Computed values

At the r2SCAN+DMFT at 600 K with no U on the anions level, Ca2NiSbO6 (P-1) (double counting: following, bands: r2scan, kelvin: 600, wavelength: 633) (remark: as a metal, which may be false) shows a paramagnetic-phase gap from DMFT optics of 0.0 eV, a reflectivity at 633 nm (DMFT) of 27 %, an α(633 nm) from DMFT of 21.9 per μm, an optical spectral weight ratio SW_DMFT/SW_band (0.5 eV cutoff) of 22 %, a solar absorptance α_s of the smooth metallic surface (DMFT) of 77 % and a visible light transmittance of a 10 nm metal film (DMFT) of 58 %.

At the DFT-r2SCAN level, NbV3Co4Si4 (niobium vanadium cobalt silicide) (P-43m, No. 215) shows a magnetization M of 0.00 μB/atom.

At the r2SCAN+rVV10 level, SiSF8 (P1, No. 1) shows a computed VBM–CBM gap of 5.45 eV.

At the Meep, on r2SCAN level, LaYSbS (R3m, No. 160) (gap: HSE06, wavelength: 193, period: 100, width: 30, height: 150) shows a wire-grid PER at 193 nm of 26.0 dB and a pass-axis transmittance of the wire grid at 193 nm of 28 %.

At the r2SCAN+rVV10 level, Zn2AlPSe2 (Cmc21, No. 36) shows a bulk modulus of 73 GPa.

At the DFT-r2SCAN level, CaFe2As2 (Ca122) (P-3m1, No. 164) shows a cell volume per atom of 19.6 Å3/atom.

At the DFT-HSE06 level, Th3As4 (thorium arsenide) (I-43d, No. 220) shows a computed lowest direct bandgap of 0.74 eV. Experimentally, Th3As4 (I-43d) has a band gap of 0.43 eV (experimental value quoted from the Gmelin handbook).

At the r2SCAN+rVV10 level, the (11-20) surface plane of ordered W0.25Mo0.75As2Te2 (P3m1, No. 156) (remark: perhaps lowered by a distortion) shows a surface energy γ of 0.96 J m⁻².

At the DFT-HSE06 level, MgZn2Ti2Nb2O12 (R-3) shows a cell volume per atom of 10.9 Å3/atom.

According to r2SCAN+rVV10, KCaBi intermetallic (Pnma, No. 62) has a formation energy of -0.87 eV atom⁻¹.

At the r2SCAN, with independent particles level, CaDy3Ni6P6O2 (P4mm, No. 99) shows an extinction coefficient κ of the film at a wavelength of 193 nm of 1.29 and a refractive index n of the film at 193 nm of 2.16.

At the r2SCAN+rVV10 level, NaGe3P3 (Pmc21, No. 26) shows a calculated density of 3.50 g/cm³, an energy above the convex hull of competing phases of 27 meV per atom and an E_coh of 3.61 eV atom⁻¹.

At the DFT-r2SCAN level, Be3V2O8 (beryllium orthovanadate) (C2, No. 5) shows a bulk modulus of 121 GPa.

At the DFT-r2SCAN level, the (100) surface plane of Cs3PO4 (cesium phosphate) (Pnma, No. 62) shows a surface energy γ of 0.20 J m⁻².

At the DFT-PBEsol level, KCu4Te2S (P4/mmm, No. 123) shows a magnetization M of 0.00 μB/atom.

At the rev-vdW-DF2 level, AlS2 (aluminum sulfide) (R3m, No. 160) shows a formation energy of -0.59 eV atom⁻¹.